[DFT (PBEsol)] YPdAs2 (C2/m, No. 12), neutral Y-on-Pd antisite (Y_Pd), 32-atom cell (remark: doubtful: it relaxed to a cell whose proportions differ from the given one's by over 8%): DOS within ~0.4 eV of EF = 0.515 states/eV per atom
[HSE06 hybrid DFT] TiMoS2Se2 (Pm), neutral S vacancy (site 2 of 4), 24-atom cell: DOS within ~0.4 eV of EF = 0.192 states/eV per atom
[GAM] NiAg2Zn5 (100) (I4/mmm, No. 139), 4.0 Å film (remark: doubtful: it includes the strain energy of another functional's geometry): specific surface energy = 1.00 J/m^2
[SCAN] Pt2Al3 (P-3m1): DOS within ~0.4 eV of EF = 0.180 states/eV per atom
[DFT (PBEsol)] Li2EuGeS4 (I-42m, No. 121): magnetic moment = 0.87 μB per atom
[r2SCAN+D3(BJ)] K2IrO4 (C2/m), (001) surface, 17.4 Å film: DOS within ~0.2 eV of EF = 0.390 states/eV per atom, degree of spin polarisation around EF = 98.45 %, maximum spin magnetic moment on a single atom = 0.417 μB
[r2SCAN meta-GGA] La2Ti2SiO9 (C2/m, No. 12), Ti-site Bi (Bi_Ti) (site 1 of 2), 1 in 4 (remark: doubtful): net spin magnetization integrated over the cell = 0.500 μB, maximum spin magnetic moment on a single atom = 0.097 μB
[HSE06 hybrid DFT] Sr-hardystonite (Sr2ZnSi2O7): unit-cell edge length a = 8.018 Å, c = 5.181 Å; vs lab value: a = 7.956, c = 5.136 Å (single crystal, single-crystal X-ray diffraction)